Computed values

1. tetragonal ordered SrZr0.5Ti0.5O3 [#123], 2 + 2 superlattice: PET-OMAD-S (machine-learned potential) volume per atom 13 A^3/atom
2. Zr4CN3 [C2/m]: PET-OMat-S (machine-learned potential) volume per atom 12 A^3/atom
3. Fe2Pt3PdNi2 [Pmm2]: SevenNet-0 (machine-learned potential) volume per atom 14 A^3/atom
4. LiGaSe2 [P-3m1]: PBE+D3 volume per atom 19 A^3/atom; vs observed: LiGaSe2 (Pna21): volume 22.98 Å³/atom (diffraction)
5. monoclinic ordered In0.5Ga0.5AlO3 [#6], 2 + 2 superlattice: revPBE volume per atom 11 A^3/atom
6. CsCl-type CsBr: r2SCAN+SOC volume per atom 40 A^3/atom
7. tetragonal ordered Cs0.5Na0.5Au [#123]: r²SCAN volume per atom 29 A^3/atom
8. Co2PdPtNi2 [P3m1], 2 + 2 superlattice: PBEsol volume per atom 12 A^3/atom
9. tetragonal Cu2OS [#115]: PBEsol volume per atom 14 A^3/atom
10. Rb2Au6P2IBr [P3m1], 1 + 1 superlattice: AM05 volume per atom 30 A^3/atom
11. hexagonal AlInO3 [#194]: PBEsol volume per atom 11 A^3/atom
12. AgInTe2 [I-42d]: PET-OMat-S (machine-learned potential) volume per atom 35 A^3/atom; vs observed: volume 33.02 Å³/atom (diffraction)
13. tetragonal ordered InP0.5Sb0.5 [#115]: PBE volume per atom 31 A^3/atom
14. orthorhombic InBr [#63]: PBEsol volume per atom 30 A^3/atom; vs observed: volume 32.67 Å³/atom (diffraction)
15. tetragonal WV [#129], 2 + 2 superlattice: PET-OMat-S (machine-learned potential) volume per atom 15 A^3/atom
16. trigonal ordered Cd0.25Mg0.25Zn0.5S [#156]: PET-OMat-S+D3(BJ) (machine-learned potential) volume per atom 22 A^3/atom
17. orthorhombic ordered In0.5Ga0.5P0.5Sb0.5 [#25]: PBE volume per atom 28 A^3/atom
18. monoclinic SnZrSe2S2 [#10], 2 + 2 superlattice: r2SCAN+D3(BJ) volume per atom 25 A^3/atom
19. wurtzite GaSb [#186]: PBEsol volume per atom 29 A^3/atom
20. Ga2NP [Pmn21]: PET-OMAD-S (machine-learned potential) volume per atom 15 A^3/atom
21. trigonal ordered Al0.5Ga0.5As [#156], 2 + 2 superlattice: GFN1-xTB (tight binding) volume per atom 23 A^3/atom
22. trigonal HgCuLi2Sb2 [#156], 4 + 4 superlattice: PBE+D3(BJ) volume per atom 21 A^3/atom
23. trigonal NiMnSTe [#156]: SevenNet-l3i5 (machine-learned potential) (remark: doubtful: it relaxed to a cell whose proportions differ from the given one's by over 8%) volume per atom 18 A^3/atom
24. orthorhombic ordered Mg0.25Zn0.25Cd0.5Te [#25], 2 + 2 superlattice: PET-OMat-S (machine-learned potential) volume per atom 34 A^3/atom
25. orthorhombic ordered Hf0.5Zr0.5VRe [#51], 2 + 2 superlattice: PBEsol volume per atom 16 A^3/atom
26. CdHgS2 [Pmn21]: Stillinger-Weber (force field) volume per atom 25 A^3/atom
27. FeCoPdNi [Pmmm]: SevenNet-l3i5 (machine-learned potential) volume per atom 12 A^3/atom
28. orthorhombic NbVTaCN2 [#38], 1 + 1 superlattice: PET-MAD-S 1.6 (machine-learned potential) volume per atom 11 A^3/atom
29. Fe2CoNiB4 [Pm], 2 + 2 superlattice: MACE-MPA-0 (machine-learned potential) volume per atom 8 A^3/atom
30. trigonal ordered HgS0.5Se0.5 [#156]: PBE volume per atom 29 A^3/atom
31. hexagonal Sn2CoCuMn2 [#187]: PBE volume per atom 15 A^3/atom
32. cubic Ag2O [#225]: MACE-MPA-0 (machine-learned potential) volume per atom 16 A^3/atom; vs observed: Ag2O (Pn-3m): volume 17.98 Å³/atom (diffraction)